DFT results

monoclinic Ge3 Nb4 Pd4 Si1 [Pm] was studied in PBEsol, where its density of states within about 0.4 eV of the Fermi level equals 0.589 states/eV per atom and its energy of mixing from NbPdSi and NbPdGe in the Pnma structure equals -0.646 meV/atom.
Within r2SCAN+D3(BJ), a sheet of Sb6SeTe8 [C2/m] (2 layers) is found to have a hole mass (harmonic mean over directions) of 0.539 m_e.
Within HSE06, the (11-20) trigonal Au2 Ga1 Sc1 Zn2 surface [P-3m1] (8.9 Å thin film) (remark: doubtful: it includes the strain energy of another functional's geometry) is found to have a surface energy of 0.94 J/m2.
The point defect V_Sb⁰ in rhombohedral Au1 Bi2 Sb1 [R-3m] (supercell size: 28 atoms) was studied in r2SCAN, where its density of states within about 0.4 eV of the Fermi level equals 0.457 states/eV per atom.
The (010) surface of CdZn2S3 [Cc] (11.7 Å film) was studied in Stillinger-Weber (force field), where its surface energy equals 1.06 J/m2.
Ba2Sc2Au2Te5Se [Pm] was studied in PET-MAD-S 1.6 (machine-learned potential), where its transverse speed of sound in a polycrystal equals 1.718 km/s and its elastic Debye temperature equals 182.4 K.
monoclinic C2 Hf4 N3 Zr1 [C2/m] was studied in PBEsol, where its density of states within about 0.2 eV of the Fermi level equals 0.233 states/eV per atom, its shear modulus (Hill average) equals 190.5 GPa, its Young's modulus (Hill average) equals 461.1 GPa, its Poisson's ratio (Hill average) equals 0.210, its longitudinal speed of sound in a polycrystal equals 6.521 km/s and its transverse speed of sound in a polycrystal equals 3.950 km/s.
Pb substituting for Al (6-fold site) in theta-Al2O3 [C2/m] (1 in 12) was studied in r2SCAN, where its net spin moment of the cell equals 1 μB and its largest spin moment on one atom equals 0.289 μB.
Sc3Pd2In4 [P3] was studied in HSE12s, where its density of states within about 0.4 eV of the Fermi level equals 0.310 states/eV per atom.
Within PBEsol, trigonal Dy2 O2 S1 [P-3m1] is found to have a density of states within about 0.2 eV of the Fermi level of 2.570 states/eV per atom, a spin polarisation near the Fermi level of -100 % and a largest spin moment on one atom of 4.829 μB. In the lab, Dy2 O2 S1 (P-3m1) shows an ordered moment of 8 μB (for Dy, saturation moment, Mössbauer spectroscopy).
Within HSE06, the (1 1 0) tetragonal In3 Pt1 Y4 surface [P4/mmm] (5.0 Å thin film) is found to have a calculated band gap of 0.00 eV.
Within r2SCAN+SOC, a neutral Si vacancy (next to 1 C) in GeSiC [Cm] (36-atom cell, from the pure elements) (remark: doubtful: it includes the strain energy of another functional's geometry) is found to have a defect formation energy of 1.14 eV.
Si substituting for C (next to 3 Mo and 3 Ta) in Ta3MoC2 [P3m1] (1 in 8) was studied in BEEF-vdW, where its density of states within about 0.4 eV of the Fermi level equals 0.397 states/eV per atom.
Within HSE06, the (11-20) rhombohedral Bi2 Sb2 Te3 surface [R-3m] (6.6 Å thin film) (remark: doubtful: it includes the strain energy of another functional's geometry) is found to have a surface energy of 0.35 J/m2.
Within LDA, triclinic Al2 K2 S3 Se1 [P1] (remark: doubtful: it includes the strain energy of another functional's geometry) is found to have an energy of formation of -1.30 eV/atom.
the (1 0 0) tetragonal Ba1 Bi1 Sb1 Zn1 surface [I4/mmm] (11.3 Å thin film) was studied in r2SCAN, where its work function equals 3.81 eV.
Within PET-OMat-S+D3(BJ) (machine-learned potential), trigonal Co1 Nb1 Te2 [P3m1] is found to have a bulk modulus of 66 GPa.
Within PBEsol, the (0 1 0) orthorhombic Sb1 Sc1 Te3 surface [Pnma] (6.3 Å thin film) is found to have a calculated smallest direct gap of 0.469 eV.
cubic SrRuO3 [Pm-3m] was studied in PET-OMat-S (machine-learned potential), where its volume equals 12.5 Å³/atom. Measurements on SrRuO3 (Pnma) find a volume of 12.08 Å³/atom (diffraction).
Within PBEsol, orthorhombic Al1 Ga1 O2 Sc6 [Fmmm] is found to have a bulk modulus of 98 GPa.
the (1 0 0) tetragonal Ge2 Sr1 Zn2 surface [P4/nmm] (8.7 Å thin film) was studied in HSE12s (remark: doubtful: it includes the strain energy of another functional's geometry), where its surface energy equals 0.75 J/m2.
The point defect Cd_Mg (8-fold site) in hexagonal Au3 Mg5 [P6_3/mcm] (1/20 substitution) was studied in HSE06 (remark: doubtful: it includes the strain energy of another functional's geometry), where its substitution energy equals 0.37 eV.
Within r2SCAN, trigonal Cu1 Pt2 Si2 Sr1 [P-3m1] is found to have an energy of formation of -0.79 eV/atom.
A neutral Se vacancy (3-fold site) in a sheet of ScSe2 (36-atom cell) was studied in HSE06, where its calculated widest gap near the Fermi level equals 2.451 eV and its calculated gap between filled and empty levels equals 2.451 eV.
the (0 0 1) monoclinic Ag1 Au6 In3 surface [P2_1/m] (10.1 Å thin film) was studied in PBEsol, where its work function equals 4.33 eV.
Ga substituting for Ge in SnHfGe2O7 [C2] (16.7% Ga) was studied in r2SCAN+D3(BJ), where its net spin moment of the cell equals 1 μB and its largest spin moment on one atom equals 0.211 μB.
trigonal Cd1 Na2 S1 Te1 [P3m1] was studied in MS-PBEl, where its mean electron mass equals 0.15 m_e.
Within PBEsol, tetragonal Ag1 As8 Ba4 Cu4 Li3 [I-42m] is found to have a density of states within about 0.4 eV of the Fermi level of 0.372 states/eV per atom, a shear modulus (Hill average) of 36.13 GPa, a Young's modulus (Hill average) of 90.96 GPa, an energy of mixing from BaAgCuAs2 and BaLiCuAs2 in the P4/nmm structure of -7.688 meV/atom, a Poisson's ratio (Hill average) of 0.259 and a longitudinal speed of sound in a polycrystal of 4.207 km/s.
the (1 1 1) fluorite CeO2 surface (15.6 Å thin film) was studied in r2SCAN, where its surface energy equals 0.86 J/m2. As measured, CeO2 (Fm-3m) has a mean surface energy of 1.16 J/m² (surface enthalpy, anhydrous surface, averaged over facets, calorimetry on nanoparticles).
tetragonal Au1 Ca2 N1 Pt1 [P4/mmm] was studied in PBEsol, where its density of states within about 0.4 eV of the Fermi level equals 0.424 states/eV per atom.
Within PBEsol, a freestanding sheet of Ge2 S3 Se1 is found to have an energy of formation of -0.25 eV/atom.
Within HSE06, the (1 0 0) tetragonal Ir2 Si2 U1 surface [P4/nmm] (8.1 Å thin film) (remark: not the ground state) is found to have a calculated band gap of 0.00 eV. As measured, bulk Ir2 Si2 U1 (CaBe2Ge2 type, P4/nmm) has a band gap of 0 eV (a metal, no gap).